Calculated properties

Calculations on alpha-sodium disulfide with r2SCAN+rVV10 yield a volume per atom of 21.7 Å³ per atom. In the lab, Na2S2 (R-3m) shows a volume of 26.23 Å³/atom (diffraction).
Calculations on NiAs-type magnesium sulfide with HSEsol yield a volume per atom of 17.3 Å³ per atom. When MgS (Fm-3m) is measured, the volume is 17.61 Å³/atom (diffraction).
Calculations on ScZr8O9 in P-6 with r2SCAN yield a volume per atom of 12.8 Å³ per atom.
Calculations on Cu3GaAl8O15 in Cm with r2SCAN yield a volume per atom of 9.7 Å³ per atom.
Calculations on Hf4Hg3TlN2 in P-3m1 with r2SCAN yield a volume per atom of 17.8 Å³ per atom.
With r2SCAN, we obtain for Be2HfN2 in R-3m a volume per atom of 10.4 Å³ per atom.
Calculations on aluminum tantalate in I-4m2 with r2SCAN yield a volume per atom of 11.4 Å³ per atom. As measured, AlTaO4 (C2/m) has a volume of 11.73 Å³/atom (diffraction).
Calculations on MgIn10Se10S6 in R3m with r2SCAN+rVV10 yield a volume per atom of 25.6 Å³ per atom.